crystal & symmetry & case & theory & remark & result & experiment \\
\hline
A15 Ta$_{3}$Au & Pm-3n, cubic & - & EAM (force field) & without LO-TO splitting & top zone-centre optical mode 196 cm⁻¹ & - \\
rhombohedral Be1 Pb1 S2 & R3m, rhombohedral & - & LDA & - & formation energy -0.6 eV per atom & - \\
trigonal C1 N1 Ti2 & P3m1, trigonal & uniaxial strain ∥ [0001]: -1.2% & GFN1-xTB (tight binding) & - & cell volume per atom 9 Å³ per atom & - \\
rhombohedral Al1 Ga1 O3 & R32, rhombohedral & uniaxial strain ∥ [0001]: +3.6% & PET-OMAD-S+D3(BJ) (machine-learned potential) & - & cell volume per atom 9 Å³ per atom & - \\
rhombohedral C1 N3 Ti4 & R-3m, rhombohedral & -4.5% biaxial strain parallel to (0001) & r²SCAN & - & average DOS within approximately ±0.2 eV of the Fermi level 0.331 states/eV per atom & - \\
rock-salt potassium chloride & Fm-3m, cubic & - & GW (G₀W₀@LDA) & - & calculated minimum direct energy gap 8.119 eV & band gap = 8.7 eV \\
rhombohedral bismuth telluride & R-3m, rhombohedral & -1% biaxial strain parallel to (0001) & PBE+D3(BJ) & - & unit-cell edge length a 4.334 Å; c lattice constant 30.52 Å; crystal density 8.033 g/cm3; average nearest-neighbor distance 3.091 Å; shortest bond length from Te to its first coordination sphere 3.057 Å; maximum first-shell Te–neighbour separation r$_{max}$ 3.227 Å & unstrained Bi2Te3 (rhombohedral, R-3m): density = 7.7 g/cm³ (293 K); unstrained Bi2Te3 (tellurobismuthite, R-3m): a = 4.38, c = 30.6 Å (natural mineral, trace Se, X-ray powder diffraction) \\
Al2B4N3Sb3 & Amm2 & - & LDA & - & average DOS within approximately ±0.4 eV of the Fermi level 0.211 states/eV per atom & - \\
t-hafnium oxide & - & - & HSE06@PBE & - & calculated band gap E$_{g}$ 6.5 eV & HfO2 (phase not stated): band gap = 5.55 eV \\
hexagonal titanium monoxide & P-62m, hexagonal & - & RPBE & doubtful: it includes the strain energy of another functional's geometry & formation energy -2.3 eV per atom & TiO (phase not stated): formation enthalpy = -542.7 kJ/mol, or -2.812 eV/atom (298.15 K) \\
AsP & - & sheet & PBE+D3 & - & VBM depth below vacuum 4.5 eV & - \\
monoclinic Se1 Te1 Zn2 & Pm, monoclinic & Pm site ordering, fraction of unlike pairs = 56% & LAK & doubtful: it includes the strain energy of another functional's geometry & formation energy -0.7 eV per atom & - \\
tetragonal iron & I4/mmm, tetragonal & -3% equibiaxial strain in (100), other strain components zero & GGA-PBE & doubtful & E$_{strain}$ 34.06 meV atom⁻¹ & - \\
monoclinic Mo1 S2 Se2 W1 & Cm, monoclinic & uniaxial strain ∥ [010]: +1.6% & PET-MAD-S 1.6+D3(BJ) (machine-learned potential) & - & cell volume per atom 19 Å³ per atom & - \\
monoclinic S3 Se4 Te1 W4 & Cm, monoclinic & uniaxial strain ∥ [010]: -0.8% & LDA & - & calculated band gap E$_{g}$ 0.9 eV & - \\
cubic Fe3 Ga1 & Fm-3m, cubic & at the lattice parameters of Fe$_{3}$Si & LDA & - & calculated band gap E$_{g}$ 0.0 eV & - \\
cubic Ca3 Ga1 & Fm-3m, cubic & - & r²SCAN & - & formation energy -0.1 eV per atom & - \\
S5 Se1 Ti3 & - & sheet & GGA-PBEsol & - & average DOS within approximately ±0.2 eV of the Fermi level 0.197 states/eV per atom & - \\
rhombohedral C1 Ga2 S1 & R3m, rhombohedral & uniaxial strain ∥ [0001]: -1% & MS2 & - & conduction-band effective mass 0.32 mₑ & - \\
rhombohedral C3 N1 Ti4 & R-3m, rhombohedral & -2.25% biaxial strain parallel to (0001) & GFN1-xTB (tight binding) & - & cell volume per atom 9 Å³ per atom & - \\
PtNiGeSi & P21 & - & PET-OMat-S (machine-learned potential) & without LO-TO splitting & top zone-centre optical mode 356 cm⁻¹ & - \\
monoclinic O8 Ti1 V2 W1 & C2/m, monoclinic & - & GGA-PBE & - & unit-cell edge length a 9.371 Å; cell parameter along the b axis 5.864 Å; c lattice constant 4.678 Å; crystal density 5.964 g/cm3; average nearest-neighbor distance 1.957 Å; conventional unit cell angle β 90.87 ° & - \\
hexagonal molybdenum mononitride & P6$_{3}$/mmc, hexagonal & - & GGA-PBEsol & - & unit-cell edge length a 2.833 Å; c lattice constant 11.31 Å; crystal density 9.291 g/cm3; average nearest-neighbor distance 2.147 Å & MoN (phase not stated): density = 9180 kg/m³ \\
trigonal Nb1 Sb1 Sr2 Te6 & P-3m1, trigonal & - & GGA-PBEsol & - & unit-cell edge length a 7.380 Å; c lattice constant 7.163 Å; crystal density 5.679 g/cm3; average nearest-neighbor distance 2.959 Å & - \\
WMoN2I2 & P-6m2 & at 5 GPa & LDA & - & calculated band gap E$_{g}$ 0.0 eV & - \\
monoclinic Mo2 Ta1 W2 & C2/m, monoclinic & +1.6% biaxial strain parallel to (001) & PET-OMat-S (machine-learned potential) & - & E$_{strain}$ 9.576 meV atom⁻¹; average in-plane stress (σ$_{xx}$ + σ$_{yy}$)/2 (tensile > 0) 5.906 GPa & - \\
AlBN2 & Pm & +1.2% biaxial strain in the (001) plane & rev-vdW-DF2 & - & E$_{strain}$ 2.608 meV atom⁻¹; average in-plane stress (σ$_{xx}$ + σ$_{yy}$)/2 (tensile > 0) 3.815 GPa & - \\
trigonal S3 Sn1 Te1 Ti1 & P3m1, trigonal & +0.5% biaxial strain parallel to (0001) & PBE+D3(BJ) & - & E$_{strain}$ 0.341 meV atom⁻¹; average in-plane stress (σ$_{xx}$ + σ$_{yy}$)/2 (tensile > 0) 0.660 GPa & - \\
rock-salt tantalum carbide & Fm-3m, cubic & uniaxial strain ∥ [111]: -3% & PET-OMat-S (machine-learned potential) & - & cell volume per atom 11 Å³ per atom & unstrained TaC (Fm-3m): volume = 11.04 Å³/atom (diffraction) \\
cubic Ba2 O6 Ru1 Ta1 & Fm-3m, cubic & uniaxial strain ∥ [001]: +2% & GGA-PBEsol & - & net spin moment 0.1 μ_B/atom & - \\
Mo1 S1 Se1 & - & sheet & TPSS & doubtful & VBM depth below vacuum 5.3 eV & - \\
monoclinic Ga1 In3 O6 & Pm, monoclinic & uniaxial strain ∥ [100]: +3% & PBE+D3(BJ) & - & calculated minimum direct energy gap 1.087 eV & - \\